{"formula": "In2NAs", "sg": "R3m, no. 160", "xc": "r2SCAN+rVV10", "DOS near EF (about ±0.2 eV) [states/eV per atom]": 0.160, "⟨vF⟩ [10⁵ m/s]": 3.710}
{"formula": "YPt5Te", "sg": "P4/mmm", "xc": "DFT-r2SCAN", "room-temperature resistivity [μΩ cm]": 35.2}
{"formula": "L12 Ni3Co", "xc": "DFT-r2SCAN", "net magnetization [Bohr magnetons per atom]": 1.03, "expt.": "Ni3Co (Fm-3m): saturation moment per atom 0.9 μB (extrapolated to 0 K and infinite field, magnetic induction)"}
{"formula": "Mg2Pt6C", "sg": "Fm-3m, no. 225", "case": "using the Mg2Rh6C cell parameters", "xc": "DFT-r2SCAN", "DOS near EF (about ±0.2 eV) [states/eV per atom]": 0.121}
{"formula": "Ca2ZrMnO6", "sg": "Fm-3m, no. 225", "xc": "vdW-DF", "remark": "not the ground state", "net magnetization [Bohr magnetons per atom]": 0.30}
{"formula": "YAgSe2", "sg": "P2_12_12_1, no. 19", "xc": "DFT-PBEsol", "calculated Eg^dir [eV]": 1.025}
{"formula": "Ar", "sg": "Pm-3n", "case": "at 1.5 GPa", "xc": "HSE06+D3", "remark": "without LO-TO splitting", "highest phonon wavenumber at q = 0 (without LO–TO splitting) [cm^-1]": 158}
{"formula": "ZrRuFeSn", "sg": "F-43m, no. 216", "case": "+0.8% uniaxial deformation along [110]", "xc": "DFT-HSE06", "calculated E_gap [eV]": 1.22}
{"formula": "NaLiTe", "sg": "F-43m, no. 216", "xc": "AM05", "V/N [A^3/atom]": 28.3, "expt.": "NaLiTe (Pnma): volume 25.07 Å³/atom (diffraction)"}
{"formula": "CdAlInO4", "sg": "Imma, no. 74", "xc": "r2SCAN+D3(BJ)", "remark": "doubtful", "hole effective mass mh* harmonically averaged over directions [mₑ]": 1.449}
{"formula": "LiPr2S3H", "sg": "Immm, no. 71", "xc": "DFT-PBEsol", "spin polarisation of the electronic states near the Fermi level [%]": 99.99, "largest atomic spin magnetic moment [Bohr magnetons]": 1.918}
{"formula": "Y3Pt2Zn", "sg": "P4/mmm, no. 123", "xc": "DFT-r2SCAN", "V/N [A^3/atom]": 21.5}